{"compound": "Co₂NbSi₂", "space_group": "I4/mmm, no. 139", "system": "biaxially strained by +2.4% in the (100) plane", "method": "HSE06 hybrid DFT", "calculated band gap [eV]": 0.0}
{"compound": "In₅NP₂As₂", "space_group": "R3m, no. 160", "system": "biaxially strained by -1.6% in the (0001) plane", "method": "DFT-LDA", "calculated band gap [eV]": 0.0}
{"compound": "Cd₂ZnSeSTe", "space_group": "C2, no. 5", "method": "GW (G0W0 from PBEsol)", "calculated band gap [eV]": 1.1}
{"compound": "Sc₄InC₂S", "space_group": "P6̄m2, no. 187", "method": "HSE06 hybrid DFT", "calculated band gap [eV]": 0.0}
{"compound": "Cs₃F₂Cl", "space_group": "P3̄m1, no. 164", "method": "HISS", "calculated band gap [eV]": 6.9}
{"compound": "Cs₂SiS₃", "space_group": "C2/m, no. 12", "system": "-2.25% strain applied along the [010] axis", "method": "SCAN0", "calculated band gap [eV]": 5.0}
{"compound": "TlVF₆", "space_group": "R3̄m, no. 166", "method": "mBJ", "calculated band gap [eV]": 2.7}
{"compound": "NaAuF₆", "space_group": "R3̄m, no. 166", "system": "pressure: 1.5 GPa", "method": "DFT (PBEsol)", "calculated band gap [eV]": 1.9}
{"compound": "Ba2SiGeO6", "space_group": "Fm-3m", "method": "r2SCAN meta-GGA", "calculated band gap [eV]": 0.8}
{"compound": "ZrPt₈", "space_group": "I4/mmm, no. 139", "method": "HSE06 hybrid DFT", "calculated band gap [eV]": 0.0}
{"compound": "Nb₄AsP₃", "space_group": "Pmm2, no. 25", "system": "biaxially strained by -4.5% in the (001) plane", "method": "r2SCAN meta-GGA", "calculated band gap [eV]": 0.0}
{"compound": "LaLu₂Cu", "space_group": "P4mm, no. 99", "method": "BEEF-vdW", "calculated band gap [eV]": 0.0}
{"compound": "BaRh₂GaAs", "space_group": "I4mm, no. 107", "system": "biaxially strained by -1% in the (100) plane", "method": "optB88-vdW", "calculated band gap [eV]": 0.0}
{"compound": "Ga₄NAs₂P", "space_group": "I4̄2m, no. 121", "method": "HSE06 hybrid DFT", "calculated band gap [eV]": 1.0}
{"compound": "Zr₃Te", "space_group": "P4/mmm, no. 123", "method": "HSE06 hybrid DFT", "calculated band gap [eV]": 0.0}
{"compound": "In₂Sn₂BiSb", "space_group": "P4̄m2, no. 115", "method": "r2SCAN+rVV10+SOC", "calculated band gap [eV]": 0.0}
{"compound": "Pb₂Ge₂STe₃", "space_group": "R3m, no. 160", "system": "biaxially strained by +1.2% in the (0001) plane", "method": "HSE06 hybrid DFT", "calculated band gap [eV]": 1.1}
{"compound": "scandium monophosphide", "space_group": "P6₃/mmc, no. 194", "method": "SCAN", "calculated band gap [eV]": 0.0, "expt.": "ScP (Fm-3m): band gap = 1.1 eV"}
{"compound": "MoCu₂", "space_group": "Cmcm, no. 63", "system": "lattice fixed to that of TiCu₂", "method": "HSE06 hybrid DFT", "calculated band gap [eV]": 0.0}
{"compound": "YScIn₂N₄", "space_group": "Pmm2, no. 25", "system": "-1% strain applied along the [001] axis", "method": "DD-RSH-CAM", "calculated band gap [eV]": 2.5}
{"compound": "LaHgPO", "space_group": "P4/nmm, no. 129", "method": "HSE06 hybrid DFT", "calculated band gap [eV]": 1.0}
{"compound": "BaAg2TiF8", "space_group": "P2/m", "system": "+0.75% biaxial strain in the (100) plane", "method": "r2SCAN meta-GGA", "calculated band gap [eV]": 2.3}
{"compound": "LuCoIrGe₂", "space_group": "I4̄m2, no. 119", "system": "biaxially strained by +0.75% in the (001) plane", "method": "HSE06 hybrid DFT", "calculated band gap [eV]": 0.0}
{"compound": "ZrPt₂SSe₅", "space_group": "P3m1, no. 156", "system": "+1.5% strain applied along the [0001] axis", "method": "LDA+SOC", "calculated band gap [eV]": 0.0}
{"compound": "Cu₂HgSiS₄", "space_group": "I4̄2m, no. 121", "system": "lattice fixed to that of Cu₂HgGeS₄", "method": "r2SCAN meta-GGA", "calculated band gap [eV]": 0.6}
{"compound": "Ba₆Se₃TeS₂", "space_group": "C2/m, no. 12", "system": "biaxially strained by -2% in the (001) plane", "method": "HSE06 hybrid DFT", "calculated band gap [eV]": 2.6}
{"compound": "InAlSb₂", "space_group": "P4/mmm, no. 123", "method": "DFT (PBEsol)", "calculated band gap [eV]": 0.0}
{"compound": "SrAuIn₂Ge", "space_group": "I4mm, no. 107", "method": "rVV10", "calculated band gap [eV]": 0.0}
{"compound": "ScSb₂Se₂S₂Br", "space_group": "C2/m, no. 12", "method": "HSE06 hybrid DFT", "calculated band gap [eV]": 1.9}
{"compound": "LiNbO3-type zinc metatitanate", "space_group": "R3c, no. 161", "system": "under uniaxial strain of -4.5% in the [0001] direction, other dimensions fixed", "method": "PBEsol+U", "calculated band gap [eV]": 3.5, "expt.": "unstrained ZnTiO3 (R-3): band gap = 3.06 eV"}
{"compound": "WMoS₄", "space_group": "P6̄m2, no. 187", "method": "GFN1-xTB (tight binding)", "remark": "doubtful: it relaxed to a cell whose proportions differ from the given one's by over 8%", "calculated band gap [eV]": 0.9, "expt.": "WMoS4 (alloy, P63/mmc): band gap = 1.4 eV (photoluminescence at ambient conditions)"}
{"compound": "Tl₂CdZnF₆", "space_group": "P4/mmm, no. 123", "method": "HSE06 hybrid DFT", "calculated band gap [eV]": 5.1}